Simulation summary

bcc iron (Im-3m, No. 229) | r2SCAN+rVV10 | magnetic moment per atom: 2.64 μB/atom [measured: saturation moment per atom 2.2 μB (bulk)]
orthorhombic bixbyite manganese(III) oxide | vdW-DF3-opt2 | magnetic moment per atom: 0.79 μB/atom
Pd (Fm-3m) | DFT (PBE) | isotropic shear modulus: 41.7 GPa | tensile modulus (isotropic): 116 GPa | isotropic Poisson's ratio: 0.386 | elastic modulus C11: 201 GPa | elastic modulus C12: 153 GPa | elastic modulus C13: 153 GPa [measured: shear modulus 44.1 GPa (polycrystal, 293 K), Young's modulus 112 GPa (in tension), Poisson's ratio 0.39 (polycrystal, 295 K), C11 224 GPa (fcc), C12 174.15 GPa (single crystal, 220 K)]
scheelite-type europium(II) tungstate | HSEsol | magnetic moment per atom: 1.17 μB/atom
Cs2KMnF6 (Fm-3m, No. 225) | DFT (PBEsol) | a: 8.992 Å [measured: a = 9.067 Å (single crystal, single-crystal X-ray diffraction)]
L12 NbRh3 | DFT (PBEsol) | elastic modulus C33: 448 GPa | elastic modulus C44: 203 GPa | elastic modulus C66: 203 GPa
YAl2 (yttrium dialuminide) (Fd-3m, No. 227) | DFT (PBE) | bulk modulus K: 80 GPa [measured: bulk modulus 80 GPa]
spinel FeCr2S4 (Fd-3m) | RPBE | heat of formation: -0.60 eV per atom [measured: formation enthalpy -488 kJ/mol (at 298 K, by galvanic cell measurements)]
hcp cadmium (P63/mmc, No. 194) | AM05 | elastic modulus C33: 50.1 GPa | elastic modulus C44: 19.0 GPa | elastic modulus C66: 41.2 GPa [measured: C33 51.22 GPa (single crystal, 300 K), C44 18.5 GPa (hexagonal, single crystal, 293 K, isothermal), C66 37.5 GPa (hexagonal, single crystal, 298 K)]
herzenbergite (tin monosulfide) | r2SCAN0 | Θ_D: 217 K [measured: Debye temperature 270 K (orthorhombic, 80 K)]
beta-cesium sulfate | DFT (PBEsol) (remark: without LO-TO splitting) | highest optical phonon frequency at Γ: 1111 cm⁻¹
La4FeSb2S10 (Pbcm), on the r2SCAN structure | B3LYP | calculated energy band gap: 2.31 eV [measured: La4FeSb2S10 (phase not stated): optical gap 1.0 eV]
full-Heusler Ru2HfSn | optB88-vdW | calculated energy band gap: 0.00 eV
BN (boron nitride) (F-43m, No. 216) | r2SCAN+D3 | heat of formation: -1.37 eV per atom [measured: formation enthalpy -266.8 kJ/mol (cubic (c-BN), 298 K, fluorine combustion calorimetry)]
C40 niobium disilicide (P6222, No. 180) | RPBE | heat of formation: -0.53 eV per atom [measured: formation enthalpy -138.1 kJ/mol (hexagonal, 298 K)]
Ba3P3O10Cl (Pca21) | optB86b-vdW | a: 14.203 Å | lattice parameter b: 5.574 Å | cell length c: 14.189 Å [measured: a = 14.277, b = 5.597, c = 14.159 Å (293 K, diffraction, on the paper's own axes)]
AlTi4N3 (P63/mmc) | BLYP | average volume per atom: 11.7 Å^3/atom [measured: volume 11.33 Å³/atom (diffraction)]
monoclinic aluminum molybdate | r2SCAN+rVV10 | a: 15.304 Å | lattice parameter b: 8.938 Å | cell length c: 15.250 Å | lattice parameter β: 109.42 deg
indium antimonide-I | r2SCAN meta-GGA | bulk modulus K: 44 GPa [measured: bulk modulus 46.9 GPa (298 K, adiabatic)]
Sn4As3 (R-3m, No. 166) | BEEF-vdW (remark: the same as without the splitting, since it is a metal in BEEF-vdW) | highest Γ-point phonon frequency including LO-TO splitting: 162 cm⁻¹
scheelite strontium tungstate | rVV10 | a: 5.465 Å | cell length c: 12.017 Å [measured: a = 5.417, c = 11.951 Å (scheelite)]
Ba3Gd2P4S16 (Pbcn, No. 60) | vdW-DF3-opt2 | heat of formation: -1.26 eV per atom
zincblende beryllium telluride | HSEsol | calculated smallest valence-to-conduction band separation at the same k-point: 4.45 eV [measured: smallest direct gap 4.1 eV (298 K)]
rocksalt ytterbium arsenide | BEEF-vdW | spin magnetic moment of Yb: 0.00 μ_B [measured: ordered moment 0.82 μB (for Yb)]
MoF5 (molybdenum pentafluoride) (C2/m, No. 12) | r2SCANh | calculated energy band gap: 1.93 eV
alpha-cesium antimony chloride (P321, No. 150) | r2SCAN meta-GGA | average volume per atom: 33.9 Å^3/atom [measured: volume 33.68 Å³/atom (diffraction)]
hexagonal close-packed technetium | r2SCAN+D3 | isotropic shear modulus: 137 GPa | tensile modulus (isotropic): 361 GPa | isotropic Poisson's ratio: 0.316 | elastic modulus C11: 522 GPa | elastic modulus C12: 262 GPa | elastic modulus C13: 197 GPa [measured: shear modulus 123 GPa (hcp, polycrystal, 298 K), Young's modulus 328 GPa (hcp, polycrystal, 78 K), Poisson's ratio 0.31 (hcp)]
Ba4Au3Ge20 (Pm-3n) | vdW-DF-cx | heat of formation: -0.37 eV per atom
MnGeAs2 (I-42d) | rev-vdW-DF2 (remark: in its own antiferromagnetic order) | magnetic moment per atom: 0.00 μB/atom
Cu3PS4 (Pmn21), on the r2SCAN structure | HSE06 hybrid DFT | calculated energy band gap: 2.24 eV
Cs2HgCl4 (cesium tetrachloromercurate) (Pnma, No. 62) | HSE06 hybrid DFT | average volume per atom: 38.7 Å^3/atom [measured: volume 35.14 Å³/atom (diffraction)]
tetragonal potassium borohydride | rVV10 | a: 4.630 Å | cell length c: 6.497 Å [measured: a = 4.684, c = 6.571 Å (low-temperature tetragonal, below 197 K)]